Calculated properties

PBEsol predicts that GaPO4 (P6222) has a volume of 15.1 Å³/atom. As measured, GaPO4 (P3121) has a volume of 12.60 Å³/atom (173 K, diffraction).
SevenNet-l3i5 (machine-learned potential) gives CdNi$_2$Sc (Fm$\bar{3}$m) a K$_0$ of 124 GPa.
LAK predicts that RaVF6 (R-3m) (remark: doubtful: it includes the strain energy of another functional's geometry) has an enthalpy of formation of -3.71 eV per atom.
LDA predicts that Ir$_2$V (Cmcm) (remark: doubtful: it includes the strain energy of another functional's geometry) has an enthalpy of formation of -0.43 eV per atom.